First-principles data

Sr₂GaSbO₆ (R-3), temperature: 300 | Boltzmann equation in the hybrid HSE06 | average lattice thermal conductivity at 300 K from the Boltzmann transport equation (HSE06): 2.62 W/mK | lowest principal lattice thermal conductivity κ_lat at T = 300 K with the HSE06 hybrid functional: 2.49 W/mK | κL,max/κL,min (HSE06, 300 K): 1.15 | average frequency-normalised phonon broadening at 300 K at the HSE06 level: 4.0 % | off-diagonal fraction κOD/κL at 300 K from phonon Boltzmann transport at the HSE06 level: 20.27 %
KMnTe₂ (110) surface (I-4m2) | DFT-r2SCAN | E_surf: 0.08 J m-2
Na5Tm4Si4O16F (I-4) | r2SCAN+rVV10 | ΔEf: -3.29 eV atom⁻¹
β-mercuric chromate (021) surface, NM calculation | r2SCAN+rVV10 | E_surf: 0.44 J m-2
Cd₂OSe (I-42d) | QSGW | lowest direct quasiparticle bandgap at the QSGW level: 1.59 eV
Pd2OCl2 (I41/amd) | DFT-HSE06 | theoretical band gap Eg: 2.49 eV
Ti₈N₅ (R-3m) | DFT-r2SCAN | shear modulus μ: 99 GPa | Young's modulus of elasticity: 258 GPa
Pb₅Ti₅O₁₄ (P1) | r2SCAN+U | cell volume per atom: 14.0 Å³ per atom
Sc₃TaN₄ (Cmmm) | DFT-r2SCAN | density: 7.01 g/cm3 | decomposition energy (negative if stable): 35 meV atom⁻¹ | cohesive energy Ec: 6.90 eV atom⁻¹ | DOS(EF): 0.21 per eV per atom
ordered Hf₀.₂₅Zr₀.₇₅N (R-3m) | DFT-PBEsol | net magnetic moment μ: 0.00 Bohr magnetons per atom
NiMn₂V₃(AsO₄)₆ (R3) | r2SCAN+U | shear modulus μ: 45 GPa | Young's modulus of elasticity: 119 GPa
RuGe₂ (10-1) surface (C2/m) | DFT-r2SCAN | E_surf: 1.11 J m-2
ScAuSi (P-6m2) | DFT-r2SCAN | cell volume per atom: 17.7 Å³ per atom; vs observed: volume = 17.42 Å³/atom (diffraction)
HoHfB4 (P6/mmm) | r2SCAN with the coupling to phonons | electronic specific heat coefficient γ calculated with r2SCAN: 3.69 mJ/(mol K²)
CaMgZnAs₂ (P3m1), temperature: 900, bands: hse06, carriers: electrons, doping: 19 | AMSET without the carriers' screening of phonons (r2SCAN's bands fitted to HSE06's, with spin-orbit coupling) | electron mobility at 900 K (AMSET): 32 cm²/(V s) | second-best-axis μn at 900 K computed with AMSET: 43 cm²/(V s) | fraction of electron scattering due to polar phonons in the pure crystal at 900 K: 90 % | 1/τ_POP (electrons, pure crystal, 900 K): 152.3 per ps | μe (n = 10¹⁹ cm⁻³, 900 K, AMSET): 29 cm²/(V s) | electrical conductivity σ calculated with AMSET for 10¹⁹ cm⁻³ electron doping at 900 K: 47 S/cm
Y₂Zr₂N₃ (01-15) surface (R-3m) | DFT-r2SCAN | work function: 3.01 eV
Heusler Co₂TiAl (110) surface | DFT-r2SCAN | E_surf: 2.54 J m-2
Zn3As2O6 (P21/c) | DFT-r2SCAN | density: 4.33 g/cm3 | decomposition energy (negative if stable): -25 meV atom⁻¹ | cohesive energy Ec: 3.99 eV atom⁻¹; vs observed: Zn3As2O6 (reinerite, Pbam): density = 4.28 g/cm³ (calculated from X-ray cell)
ceria (cerium dioxide) | DFT-r2SCAN | lattice thermal conductivity κa at 300 K from r2SCAN BTE calculations: 13.95 W/mK | phonon thermal conductivity along b at 300 K from r²SCAN Boltzmann transport calculations: 13.95 W/mK | κL,c(300 K) from DFT (r2SCAN) + phonon BTE: 13.95 W/mK | Λ at κ_cum/κL = 0.5 (r2SCAN phonon BTE, 300 K): 9.2 nm | isotropic average of the lattice thermal conductivity tensor at 300 K without isotopic disorder (phonon Boltzmann equation, r2SCAN meta-GGA): 13.98 W/mK | Γ_4ph/Γ_total of heat-carrying phonons at 300 K (r2SCAN, BTE): 4.6 %; vs observed: thermal conductivity = 11.5 W/(m K) (ceramic, 311 K, not fully dense, bulk density 6.20 g/cm3, high vacuum apparatus), thermal conductivity = 12 W/(m K) (300 K, technical insulator ceramic, not fully dense)
MnNiSi₂ (P2₁/m), double counting: fixed, bands: r2scan, kelvin: 600 | r2SCAN+DMFT at 600 K with a fixed double counting (remark: with mostly assumed scattering) | electron thermal conductivity at 600 K from dynamical mean-field theory: 11.1 W/mK
CaAc₂Ge₂ (310) surface (P4/mbm) | r2SCAN+rVV10 | work function: 3.13 eV
ordered Cd₀.₈Zn₀.₂Te (R3m) | DFT-HSE06 | theoretical minimum vertical gap between the valence and conduction bands: 1.52 eV; vs observed: Cd0.8Zn0.2Te (alloy, F-43m): band gap = 1.57 eV (300 K, optical transmission cut-on)
LaI₂Br (Cmcm) | HSE06+D3 | cell volume per atom: 34.9 Å³ per atom
γ-copper(II) pyrovanadate, temperature: 300, grain: 50, mass of: V, mass: 180.9 | Boltzmann equation in r2SCAN+U, with V's mass set to 180.9 (remark: without scattering by spins) | b-axis lattice thermal conductivity κl at T = 300 K from Boltzmann transport theory in r2SCAN+U, with one element assigned a different mass: 2.03 W/mK | lattice thermal conductivity along the c axis at 300 K (BTE, r2SCAN+U, one element's mass altered): 2.08 W/mK | directionally averaged κL (300 K, 50 nm grains, r²SCAN+U phonon BTE, one element's mass modified): 1.68 W/mK
Chevrel-phase YMo₆S₈ (21-31) surface (R-3) | DFT-r2SCAN (remark: perhaps lowered by a distortion) | E_surf: 0.67 J m-2
Tl2Cu2SnS4 (Ibam) | DFT-r2SCAN | theoretical band gap Eg: 0.43 eV; vs observed: band gap = 1.4 eV (powder)
orthorhombic barium disilicide (Pnma) | DFT-r2SCAN | density: 3.63 g/cm3 | decomposition energy (negative if stable): -30 meV atom⁻¹ | cohesive energy Ec: 4.25 eV atom⁻¹; vs observed: density = 3.68 g/cm³ (orthorhombic BaSi2 type)
SnPN₃ (P2₁) | Boltzmann equation in the hybrid HSE06 | off-diagonal fraction κOD/κL at 300 K from phonon Boltzmann transport at the HSE06 level: 0.71 % | max-to-min anisotropy ratio of the phonon thermal conductivity at 300 K from HSE06 BTE calculations: 1.44 | phonon thermal conductivity κph in the direction where it is lowest, from the Boltzmann equation with HSE06 at 300 K: 10.89 W/mK | avg. phonon linewidth/frequency (300 K, BTE, HSE06): 1.07 % | Tr(κph)/3 at 300 K at the HSE06 level: 13.5 W/mK
ZnIn₅S₈ (F-43m) | DFT-PBEsol | 300 K nanowire resistivity for a square cross section 8 nm on a side: 96.7 micro-ohm cm
ordered Mg₀.₂₅Cd₀.₂₅Zn₀.₅Te (I-42m), carriers: electrons | full matrix elements in PBEsol, on HSE06's bands | μe from full e–ph matrix elements: 870 cm²/(V s)
MoTe2 (P63/mmc) | HSE06+D3 | ΔEf: -0.34 eV atom⁻¹; vs observed: MoTe2 (P21/m): formation enthalpy = -84 kJ/mol, or -0.2902 eV/atom (powder, 298.15 K, quoted from O'Hare and Hope)
RbErO₂ (R-3m) | a model fitted to full electron-phonon transport (PBEsol, on bands fitted to HSE06's) (remark: not converged) | maximum n-type power factor (direction-averaged, from a model fitted to full matrix elements): 7.6 μW/(cm K²)